Calculated properties

Within PBEsol, the vanadium niobium tantalum carbide V2Nb3Ta2C7 [R3m] (uniaxial strain ε = -1% along [0001]) is found to have a density of states within about 0.4 eV of the Fermi energy of 0.408 states/eV per atom, an energy relative to the unstrained structure of 1.295 meV atom⁻¹ and a uniaxial stress σ (positive in tension) of -4.173 GPa.

Within r2SCAN+rVV10, PtSSe [P-1] (ordered P-1 structure with 54% unlike-atom pairs) is found to have a density of states within about 0.4 eV of the Fermi energy of 0.151 states/eV per atom.

the chromium nickel oxide CrNiO2 [P3m1] was studied in AM05, where its density of states within about 0.4 eV of the Fermi energy equals 0.775 states/eV per atom, its spin polarization P close to the Fermi level equals -44.27 % and its highest spin magnetic moment among all atomic sites equals 3.115 μ_B.

Within LDA, HfTiNbN3 [P-3m1] (+1.5% uniaxial strain along [0001]) is found to have a density of states within about 0.4 eV of the Fermi energy of 0.401 states/eV per atom.

Within r2SCAN, the platinum nickel silicide PtNiSi2 [Pmc21] is found to have a density of states within about 0.4 eV of the Fermi energy of 0.243 states/eV per atom.

Within PBE, the indium mercury oxide InHgO [Cmme] is found to have a density of states within about 0.4 eV of the Fermi energy of 0.423 states/eV per atom.

Within r2SCAN, the Pt-Mn compound PtMn [P4/mmm] (shear strain of +4.5% between the [100] and [001] directions) is found to have a density of states within about 0.4 eV of the Fermi energy of 0.358 states/eV per atom and a highest spin magnetic moment among all atomic sites of 3.993 μ_B. Measurements on unstrained PtMn (P4/mmm) find an ordered moment of 4.3 μB (powder, for Mn, 295 K, neutron diffraction).

the Au-Cu-Sn compound AuCuSn2 [P-31m] was studied in r2SCAN+D3(BJ), where its density of states within about 0.4 eV of the Fermi energy equals 0.316 states/eV per atom.

Within r2SCAN, TaNb3Co12 [Pmm2] is found to have a density of states within about 0.4 eV of the Fermi energy of 0.886 states/eV per atom.

ordered Hf0.5Ti0.5VO4 [Imm2] was studied in LDA, where its density of states within about 0.4 eV of the Fermi energy equals 0.363 states/eV per atom, its spin polarization P close to the Fermi level equals 68.45 % and its highest spin magnetic moment among all atomic sites equals 0.749 μ_B.

Within PBE, NbTa2PS10 [Pmm2] is found to have a density of states within about 0.4 eV of the Fermi energy of 0.431 states/eV per atom.

the titanium niobium tantalum oxide TiNb2TaO8 [Pm] was studied in LDA, where its density of states within about 0.4 eV of the Fermi energy equals 0.511 states/eV per atom and its highest spin magnetic moment among all atomic sites equals 0.001 μ_B.

VSi5C6 [P-4m2] (at 2.5 GPa) was studied in PBE, where its density of states within about 0.4 eV of the Fermi energy equals 0.212 states/eV per atom.

Within PBE+D3(BJ), ordered Ta0.25Nb0.75S2 [P2/m] (-2% equibiaxial strain in (001)) is found to have a density of states within about 0.4 eV of the Fermi energy of 0.450 states/eV per atom, an energy relative to the unstrained structure of 10.10 meV atom⁻¹ and an average in-plane stress (tensile positive) of -4.202 GPa.

ordered Ta0.5Nb0.5MoC [P3m1] (ordered P3m1 structure with 30% unlike-atom pairs) was studied in LDA, where its density of states within about 0.4 eV of the Fermi energy equals 0.382 states/eV per atom and its total energy minus that of the P3m1 configuration in which 40% of pairs are unlike equals 4.598 meV atom⁻¹.

Nb2CN [Imma] was studied in PBEsol, where its density of states within about 0.4 eV of the Fermi energy equals 0.367 states/eV per atom and its energy per atom referenced to the R-3m atomic arrangement equals 13.07 meV atom⁻¹.